VW3N4 [P-6m2] was studied in PBEsol, where its B_0 equals 390 GPa.
Experimentally, PtK2C2 (P-3m1) has a highest zone-centre phonon of 1840 cm⁻¹ (powder, Raman). PtK2C2 [P-3m1] was studied in PBE (remark: without LO-TO splitting), where its top zone-centre optical mode equals 1792 cm^-1.